{"compound": "CdZnO2", "space_group": "P3m1", "system": "(11-20) surface, 3.4 Å film", "method": "PBE+D3(BJ)", "EA [eV]": 4.34}
{"compound": "Nowotny–Juza ZnLiP", "method": "GGA-PBEsol", "a-axis lattice constant [Å]": 5.661, "measured": "a = 5.755 Å (MgAgAs type)"}
{"compound": "SnGeSi4O12", "space_group": "C2, No. 5", "method": "GGA-PBE", "mixing energy relative to GeSi2O6 and SnSi2O6 in the C2 structure [meV atom⁻¹]": 3.446}
{"compound": "KO3Br", "system": "(11-20)-oriented film, ~12 Å thick, outermost O replaced by Se", "method": "GGA-PBEsol", "calculated band gap E_g [eV]": 2.32}
{"compound": "Sn2TiS6", "space_group": "C2/m, No. 12", "system": "two-dimensional crystal, 2 monolayers", "method": "PBE+D3(BJ)", "cleaving energy [J/m2]": 0.37}
{"compound": "zinc-blende AlN", "system": "germanium-on-aluminum substitution (Ge_Al), substituted fraction x = 1/27", "method": "HSE03", "calculated max. energy gap near E_F [eV]": 4.232, "calculated electronic gap between occupied and empty levels [eV]": 0.000, "measured": "undoped AlN (zincblende, F-43m): band gap = 5.34 eV"}
{"compound": "Mn2LaGe2", "space_group": "I4/mmm, No. 139", "method": "GGA-PBE", "average DOS within approximately ±0.2 eV of the Fermi level [states/eV per atom]": 0.637, "spin polarization near the Fermi level [%]": -29.64, "maximum spin magnetic moment on a single atom [Bohr magnetons]": 2.205, "measured": "ordered moment = 3 μB (for Mn, 2 K, neutron diffraction)"}
{"compound": "monoclinic Ga2S3", "method": "LDA", "a-axis lattice constant [Å]": 10.95, "lattice constant b [Å]": 6.314, "unit cell dimension c [Å]": 6.962, "density ρ [g cm⁻³]": 3.793, "mean nearest-neighbour (NN) spacing [Å]": 2.250, "conventional unit cell angle β [deg]": 121.0, "measured": "a = 11.121, b = 6.409, c = 7.012 Å (powder, synchrotron X-ray diffraction, on the paper's own axes), density = 3.65 g/cm³ (298 K)"}
{"compound": "α-GeSe", "system": "two-dimensional crystal, number of layers: 1", "method": "GGA-PBEsol", "EA [eV]": 3.48, "measured": "GeSe (Pnma): electron affinity = 4.27 eV (ionisation energy less the band gap)"}
{"compound": "SiC4", "space_group": "R3m", "system": "B substituting for C (site 8 of 8), 1 in 32", "method": "MACE-MPA-0 (machine-learned potential)", "energy of substitution [eV]": 0.95}
{"compound": "Ga2NP", "space_group": "Pmn21", "system": "(100) surface, 7.0 Å film", "method": "HSE", "EA [eV]": 3.21}
{"compound": "InGaAlAs3", "space_group": "P3m1", "system": "(11-20) surface, 4.2 Å film", "method": "HSE06@PBE", "calculated minimum vertical band gap [eV]": 2.455}
{"compound": "Al3BN4", "space_group": "Cmc2_1, No. 36", "system": "zinc-on-aluminum substitution (Zn_Al) (site 2 of 2), substituted fraction x = 1/18", "method": "r2SCAN+rVV10", "net spin magnetization integrated over the cell [Bohr magnetons]": 1, "maximum spin magnetic moment on a single atom [Bohr magnetons]": 0.125}
{"compound": "InSc4Gd3O12", "space_group": "P3m1, No. 156", "method": "GGA-PBE", "enthalpy of formation [eV/atom]": -3.10}
{"compound": "Ge3Sn3N8", "space_group": "Pm, No. 6", "method": "PET-MAD-S 1.6 (machine-learned potential)", "enthalpy of formation [eV/atom]": 0.06}
{"compound": "Al3P2As", "space_group": "P3m1", "system": "(11-20) surface, 7.8 Å film", "method": "GGA-PBEsol", "mean nearest-neighbour (NN) spacing [Å]": 2.354, "slab thickness between the outermost nuclei [Å]": 6.574, "shortest interatomic distance [Å]": 2.324}
{"compound": "GaInAl2Te2Se2", "space_group": "C2, No. 5", "method": "GGA-PBEsol", "calculated band gap E_g [eV]": 0.00}
{"compound": "Ga2InScO6 (10-10)", "space_group": "P-3m1, No. 164", "system": "film thickness 11.5 Å", "method": "GGA-PBE", "ionization potential [eV]": 6.31}
{"compound": "Ni6PtFe", "space_group": "P4/mmm, No. 123", "system": "aluminum-on-platinum substitution (Al_Pt), substituted fraction x = 1/4", "method": "GGA-PBEsol", "a-axis lattice constant [Å]": 3.543, "unit cell dimension c [Å]": 7.038, "mean distance between the dopant and its 12 nearest neighbours [Å]": 2.510, "relative variation of the volume per atom [%]": -0.828}
{"compound": "2H-WTe2", "system": "two-dimensional crystal, number of layers: 1", "method": "rev-vdW-DF2", "EA [eV]": 3.78}
{"compound": "SnGeSeTe", "space_group": "Pmn2_1, No. 31", "system": "antimony-on-tellurium substitution (Sb_Te), 25% Sb doping", "method": "MS2", "calculated electronic gap between occupied and empty levels [eV]": 0.000}
{"compound": "Mo2W (10-10)", "space_group": "P-3m1, No. 164", "system": "film thickness 3.8 Å", "method": "LDA", "E_surf [J/m2]": 3.44}
{"compound": "Co", "system": "(0001) film, about 12 Å thick", "method": "GGA-PBE", "a-axis lattice constant [Å]": 2.497, "mean nearest-neighbour (NN) spacing [Å]": 2.430, "vertical distance between the top and bottom atoms [Å]": 9.974}
{"compound": "PbMg (001)", "space_group": "Pmma, No. 51", "system": "film thickness 16.0 Å", "method": "GGA-PBEsol", "vacuum work function [eV]": 3.89}
{"compound": "Fe2SSe", "space_group": "P21/m", "system": "sheet, 1 layer", "method": "rVV10", "remark": "doubtful", "average DOS within approximately ±0.2 eV of the Fermi level [states/eV per atom]": 0.601}
{"compound": "MoSeTe", "space_group": "P6_3mc, No. 186", "method": "HSE", "calculated max. energy gap near E_F [eV]": 1.111, "calculated electronic gap between occupied and empty levels [eV]": 1.111}
{"compound": "Ga4Ti5", "space_group": "P6_3/mcm, No. 193", "system": "germanium-on-gallium substitution (Ge_Ga) (9-fold site), substituted fraction x = 1/16", "method": "r²SCAN", "energy of substitution [eV]": -0.65}
{"compound": "SiGeC2 (100)", "space_group": "P-4m2, No. 115", "system": "d_slab = 7.9 Å, hydrogen termination", "method": "LDA", "remark": "doubtful: it includes the strain energy of another functional's geometry", "γ (relative to bulk and molecular H2) [J/m2]": -0.331}
{"compound": "RuAsP", "space_group": "Pmn2_1, No. 31", "system": "rhenium-on-ruthenium substitution (Re_Ru), substituted fraction x = 1/8", "method": "LAK", "maximum spin magnetic moment on a single atom [Bohr magnetons]": 0.827}
{"compound": "Fe3Co10Ni", "space_group": "P3m1", "method": "MACE-MPA-0 (machine-learned potential)", "Hill shear modulus [GPa]": 56.57, "Young's modulus (Voigt–Reuss–Hill average) [GPa]": 151.7, "elastic constant C11 [GPa]": 238.4, "elastic constant C12 [GPa]": 145.2, "elastic constant C13 [GPa]": 86.12, "elastic constant C33 [GPa]": 316.2}
{"compound": "Ti4ZnAs4Se (001)", "space_group": "I4/mmm, No. 139", "system": "film thickness 7.6 Å", "method": "rev-vdW-DF2", "remark": "doubtful: it includes the strain energy of another functional's geometry", "E_surf [J/m2]": 0.74}
{"compound": "FeTeS", "space_group": "Pmn21", "method": "LDA+U", "calculated band gap E_g [eV]": 0.34}